DFT results

Q: What does revPBE give for cubic SrBF4I [F-43m, No. 216]?
A: The atomic volume is 19.7 Å^3/atom.

Task: estimate the r2SCAN meta-GGA result for tetragonal CrTi2Sr4O10 [I4/mmm, No. 139].
Answer: net magnetization 0.12 μB per atom

Task: estimate the DFT (PBEsol) result for monoclinic Zn5Mg2O7 [Cm, No. 8].
Answer: lattice parameter a 13.96 Å, unit-cell parameter b 3.238 Å, lattice constant c 7.891 Å, density ρ 4.882 g/cm^3, average distance from each atom to its closest neighbor 1.970 Å and angle between the a and c axes of the conventional cell 111.6 °

Q: What does PW91 give for a freestanding sheet of WSeTe?
A: The calculated energy gap is 0.00 eV.

Task: estimate the DFT-LDA result for a freestanding sheet of CdCl2 (cadmium(II) chloride) (+1.6% in-plane biaxial strain).
Answer: electron affinity (EA) 4.12 eV

Q: What does GW (G0W0@PBE) give for cubic barium titanium oxide?
A: The calculated energy gap is 3.10 eV.
As measured, it has a band gap of 3.41 eV (thermal gap from high-temperature equilibrium conductivity (above 600 C), conductivity minimum vs PO2).

Q: What does r2SCAN meta-GGA give for tetragonal Ni2YSi2 [I4/mmm, No. 139] (under uniaxial strain of +1.6% in the [100] direction)?
A: The atomic volume is 14.9 Å^3/atom.
Experiment gives unstrained Ni2YSi2 (I4/mmm) a volume of 14.97 Å³/atom (diffraction).

Q: What does PBE+D3(BJ) give for orthorhombic Sb2Se3 (antimony(III) selenide) [Pnma, No. 62] (under uniaxial strain of +1.5% in the [010] direction)?
A: The directionally averaged hole effective mass (harmonic mean) is 0.397 m_0, the energy relative to the unstrained structure is 1.156 meV/atom and the axial stress under uniaxial loading (tensile positive) is 0.949 GPa.